{"formula": "zirconium(IV) molybdate", "sg": "C2/c, #15", "measured": "a = 11.433, b = 7.935, c = 7.46 Å (single crystal, single-crystal diffraction, on the paper's own axes), density = 4.771 g/cm³ (monoclinic, powder, X-ray density, X-ray diffraction)", "xc": "GGA-PBE", "lattice constant a [Å]": 11.50, "lattice constant b [Å]": 8.088, "lattice constant c [Å]": 7.573, "density [g/cm³]": 4.594, "mean distance to the nearest neighbour [Å]": 1.842, "β of the conventional cell [°]": 122.4}